{"compound": "Sc5Si3", "space_group": "P63/mcm, No. 193", "method": "PBEsol", "lattice parameter a [Å]": 7.831, "c [Å]": 5.754, "lab value": "a = 7.861, c = 5.812 Å (cell quoted from ICSD entry 23932)"}
{"compound": "Cd2HgZn2S5", "space_group": "Cm, No. 8", "system": "Te substituting for S (Te(S)) (site 2 of 5), 1/15 substitution", "method": "PBE", "lattice parameter a [Å]": 7.084, "b [Å]": 4.091, "c [Å]": 17.01, "mean distance between the dopant and its 4 nearest neighbours [Å]": 2.709, "per-atom volume change ΔV/V0 [%]": 2.384}
{"compound": "CuP2 (copper diphosphide)", "space_group": "P21/c, No. 14", "method": "PBE", "lattice parameter a [Å]": 5.812, "b [Å]": 4.832, "c [Å]": 7.551, "density [g cm⁻³]": 4.258, "mean nearest-neighbour distance [Å]": 2.230, "interaxial angle β in the conventional cell [deg]": 112.6, "lab value": "a = 5.8, b = 4.806, c = 7.526 Å (X-ray diffraction, on the paper's own axes), density = 4.2 g/cm³"}
{"compound": "SnHgSeTe", "space_group": "Pm, No. 6", "system": "In substituting for Hg (In(Hg)) (next to 1 Se and 5 Te), -1.6% biaxial strain in the (100) plane ({100} in the parent tetragonal cell), 1/8 doping", "method": "rVV10", "lattice parameter a [Å]": 4.429, "b [Å]": 4.261, "c [Å]": 12.33, "mean distance between the dopant and its 6 nearest neighbours [Å]": 3.059, "per-atom volume change ΔV/V0 [%]": -0.016}